DFT results

NaGeO₆I (#149), -3% biaxial strain in the (0001) plane | r2SCAN | atomic volume 12.0 Å³/atom
K₄Ca₂Cd₂BiSb₃ (#42) | PBEsol (remark: doubtful) | static k value 14.3
HgCd₂S₃ (#119) | PET-OMAD-S (machine-learned potential) | G_Hill 15.91 GPa | VRH Young's modulus 43.83 GPa | elastic stiffness c11 86.94 GPa | elastic stiffness c12 38.64 GPa | elastic stiffness c13 54.10 GPa | elastic stiffness c33 70.38 GPa
ScPdPtZn (F-43m) | MS1 | atomic volume 15.7 Å³/atom
Rb2CdZnF6 (Fm-3m) | PBEsol | νH 0.315 | polycrystalline P-wave velocity 4.727 km/s | shear sound speed (polycrystalline) 2.454 km/s | elastic Debye temperature θD 328.4 K
Mg₂OS (#122) | r2SCAN | E_f -2.17 eV per atom
GeSi₂ (#164), +3% biaxial strain in the (0001) plane, other dimensions held | SCAN+rVV10 | ΔE vs. the undeformed cell 24.57 meV atom⁻¹ | average in-plane stress (σxx + σyy)/2 (tensile > 0) 6.120 GPa
zinc-blende CdS (F-43m), -2% uniaxial strain along [001] | r2SCAN | atomic volume 25.3 Å³/atom [experimental value: unstrained CdS (F-43m): volume 24.81 Å³/atom (diffraction)]
CaMg₃La₂ (#123) | r2SCAN | density ρ 3.424 g cm⁻³ | nearest-neighbor distance averaged over all atoms 3.436 Å | cell length a 3.995 Å | cell parameter along the c axis 11.88 Å | average of the 14 shortest interatomic distances from the Ca site 3.687 Å
NbWRuCu (#25) | BEEF-vdW | atomic volume 15.1 Å³/atom
BeCu₂GeTe₄ (#121) | PBEsol | atomic volume 25.1 Å³/atom
Li₂Au₂TiS₄ (#121) | PBEsol | mean electronic dielectric constant ε∞ 7.134 | n_avg (long-wavelength limit, mean over directions) 2.671